Computed values

Q: What does r²SCAN give for the (40-1) surface of Sc4ZrO [C2/c, No. 15]?
A: The work function is 3.17 eV.

Task: estimate the HSE06 result for ScIn3S6 [R3, No. 146].
Answer: volume 21.9 Å³/atom

Task: estimate the r²SCAN result for Y5Au2Si2 [Cmce, No. 64].
Answer: volume 24.1 Å³/atom

Q: What does r2SCAN+rVV10 give for Rb2HgAsI6 [Fm-3m, No. 225]?
A: The energy of formation is -0.79 eV/atom.

Q: What does HSEsol give for chalcopyrite magnesium silicon phosphide?
A: The net moment is 0.00 μB/atom.

Task: estimate the r2SCAN+DMFT at 600 K result for V3N2 [R-3c, No. 167].
Answer: resistivity's change with a tenth of the assumed scattering rate 81 %

Task: estimate the HSE06+D3 result for rock salt cadmium sulphide [Fm-3m, No. 225].
Answer: calculated band gap 1.24 eV
Measurements on CdS (phase not stated) find a band gap of 2.4 eV (direct, bulk).

Q: What does r²SCAN give for K3BP2 [C2/c]?
A: The shear modulus is 9 GPa and the Young's modulus is 23 GPa.

Q: What does an independent-particle absorption spectrum (r2SCAN, shifted to G0W0's gap) give for MgCd2Te3 [Cc, No. 9] (gap: G0W0, wavelength: 248, thickness: 500)?
A: The calculated height of the onset of absorption above the band gap is 0.03 eV, the refractive index at 248 nm is 3.13 and the birefringence at 248 nm is 0.109.

Task: estimate the r²SCAN result for the (121) surface of Ta4Ru [I4/m, No. 87].
Answer: work function 4.63 eV

Task: estimate the r²SCAN result for spinel Mn ferrite [Fd-3m, No. 227].
Answer: net moment 0.71 μB/atom
As measured, it has a saturation moment per atom of 0.714 μB (spinel, 0 K).

Q: What does r2SCAN+U give for ordered Ba0.5Sr0.5Cu2V2O8 [I-42d, No. 122]?
A: The shear modulus is 30 GPa and the Young's modulus is 79 GPa.

Q: What does r²SCAN give for BN [F-43m]?
A: The electronic permittivity is 4.45, the lowest optical vibration at Γ is 1044 cm⁻¹ and the highest vibration at Γ, with the longitudinal shift is 1302 cm⁻¹.
Experimentally, it has an electronic permittivity of 4.5 (cubic, 300 K).

Q: What does r²SCAN give for ZrCu2Si2 [I4/mmm]?
A: The lowest optical vibration at Γ is 149 cm⁻¹ and the highest vibration at Γ, without the longitudinal shift is 526 cm⁻¹.

Task: estimate the r²SCAN result for Sm2MgPtO6 [P21/c].
Answer: bulk modulus 176 GPa

Q: What does Eliashberg theory (on r2SCAN's linear response, with PBEsol's spin-orbit correction) give for Sc2HfN3 [P-3m1]?
A: The product of λ and the phonons' mean square energy in r2SCAN, with any correction for spin-orbit coupling is 861 meV² and the logarithmic mean energy of the phonons that couple in r2SCAN, with any correction for spin-orbit coupling is 40.7 meV.

Task: estimate the r²SCAN result for SrAu2Al2 [P4/nmm, No. 129].
Answer: density 8.37 g/cm³, energy above competing phases 8 meV/atom, cohesive energy 3.86 eV/atom and states at Fermi level 0.44 per eV per atom

Q: What does r2SCAN, for the best-conducting or the mean polarisation give for Co2CuGe2 [Pnma, No. 62] (wavelength: 633, thickness: 10) (remark: above a zero of ε1 at 2.41 eV that is too damped to count)?
A: The energy of the lowest plasmon for the best-conducting or the mean polarisation is 18.13 eV.

Task: estimate the HSE06 result for TmNbO4 [C2/c].
Answer: density 7.62 g/cm³ and energy above competing phases -91 meV/atom

Q: What does HSE06, of the electrons alone, at long wavelengths give for MgScAlO4 [Imma, No. 74]?
A: The birefringence is 0.067 and the refractive index is 1.795.
In experiments on MgScAlO4 (R-3m), the refractive index is 1.8148 (at 1690 nm, in the basal plane, Mueller-matrix ellipsometry).

Task: estimate the derived from AMSET without the carriers' screening of phonons (r2SCAN's bands fitted to HSE06's, with spin-orbit coupling), and from the phonons' Boltzmann equation (r2SCAN+rVV10) result for ZnIn2SnP4 [I-42m, No. 121].
Answer: peak figure of merit with holes at 300 K for the calculated lattice 0.0159

Task: estimate the r2SCANh result for MgZrO3 (magnesium zirconate) [R3c, No. 161] (remark: without LO-TO splitting).
Answer: top optical phonon 751 cm-1

Q: What does r2SCAN+rVV10 give for cubic SrTiO3 [Pm-3m]?
A: The shear modulus is 125 GPa and the Young's modulus is 309 GPa.
In experiments on it, the shear modulus is 116.8 GPa and the Young's modulus is 267 GPa.

Task: estimate the r2SCAN+rVV10 result for Cs2PaF6 [P-3m1] (remark: the magnetic order is undecided).
Answer: largest atomic moment 0.78 μB, magnetisation 0.06 T and lead of parallel spins over the best other order 0.0 meV per magnetic atom